Calculated properties

zinc-blende MgSe was studied in r²SCAN, where its lattice constant a equals 5.939 Å, its density equals 3.275 g/cm³, its mean distance to the nearest neighbour equals 2.572 Å, its shortest distance from Mg to its first shell of neighbours equals 2.572 Å and its longest distance from Mg to its first shell of neighbours equals 2.572 Å. Experiment gives MgSe (rock salt, Fm-3m) a density of 4.2 g/cm³.
Within r²SCAN, MgTe (space group Fm-3m) is found to have a lattice constant a of 5.944 Å, a density of 4.803 g/cm³, a mean distance to the nearest neighbour of 2.972 Å and a mean distance from Te to its 6 nearest neighbours of 2.972 Å. When MgTe (wurtzite, P63mc) is measured, the density is 3.85 g/cm³.
Zr2S (space group P63/mmc) was studied in r²SCAN, where its lattice constant a equals 3.447 Å, its lattice constant c equals 11.92 Å, its density equals 5.808 g/cm³ and its mean distance to the nearest neighbour equals 2.652 Å.
Co2HfSi2 (space group I4/mmm) was studied in r²SCAN, where its lattice constant a equals 3.698 Å, its lattice constant c equals 9.554 Å, its density equals 8.960 g/cm³, its mean distance to the nearest neighbour equals 2.347 Å, its shortest distance from Si to its first shell of neighbours equals 2.218 Å and its longest distance from Si to its first shell of neighbours equals 2.326 Å.
Within r²SCAN, B2 PdCu (space group Pm-3m) (at 8 GPa) is found to have a lattice constant a of 2.939 Å, a density of 11.12 g/cm³, a mean distance to the nearest neighbour of 2.545 Å, a shortest distance from Cu to its first shell of neighbours of 2.545 Å, a longest distance from Cu to its first shell of neighbours of 2.545 Å and a change in volume of -4.065 %. As measured, PdCu (CsCl type, Pm-3m) at ambient pressure has a = 2.99 Å.
Within r²SCAN, HfMo2Si6 (space group C222) is found to have a lattice constant a of 4.799 Å, a lattice constant b of 8.152 Å, a lattice constant c of 6.514 Å, a density of 7.024 g/cm³ and a mean distance to the nearest neighbour of 2.549 Å.
Within rVV10, Hf3S2Se3Te (space group P3m1) is found to have a lattice constant a of 3.777 Å, a lattice constant c of 18.64 Å, a density of 6.955 g/cm³ and a mean distance to the nearest neighbour of 2.668 Å.
WNi6Zn (space group P4/mmm) was studied in r²SCAN, where its lattice constant a equals 3.574 Å, its lattice constant c equals 7.056 Å, its density equals 11.08 g/cm³, its mean distance to the nearest neighbour equals 2.506 Å, its shortest distance from Ni to its first shell of neighbours equals 2.502 Å and its longest distance from Ni to its first shell of neighbours equals 2.528 Å.
Within PBEsol, CsCl-type ScAg is found to have a lattice constant a of 3.383 Å, a density of 6.552 g/cm³, a mean distance to the nearest neighbour of 2.930 Å and a mean distance from Ag to its 8 nearest neighbours of 2.930 Å. Measurements on it find a = 3.412 Å (experimental lattice constant quoted from earlier work).
Within r²SCAN, TiAu4 (space group I4/m) is found to have a lattice constant a of 6.551 Å, a lattice constant c of 3.951 Å, a density of 16.36 g/cm³, a mean distance to the nearest neighbour of 2.805 Å and a mean distance from Ti to its 12 nearest neighbours of 2.866 Å. Measurements on it find a = 6.46, c = 3.975 Å (D1a).
RuRh2Ga3 (space group P4/mmm) was studied in r²SCAN, where its lattice constant a equals 3.006 Å, its lattice constant c equals 8.953 Å, its density equals 10.59 g/cm³, its mean distance to the nearest neighbour equals 2.579 Å and its mean distance from Ga to its 8 nearest neighbours equals 2.597 Å.
Within r²SCAN+D3(BJ), Zn6Te5S (space group Cm) (+2% isotropic strain within the (001) plane) is found to have a lattice constant a of 7.431 Å, a lattice constant b of 12.87 Å, a lattice constant c of 7.329 Å, a density of 5.349 g/cm³, a mean distance to the nearest neighbour of 2.544 Å and a shortest distance from Te to its first shell of neighbours of 2.628 Å.